Calculated properties

## wurtzite InP (space group P63mc)
hybrid DFT (HSE06) results
calculated minimum direct band gap: 1.48 eV
lab value: InP (P63mc): band gap 1.42 eV (nanostructure, 300 K, photoluminescence)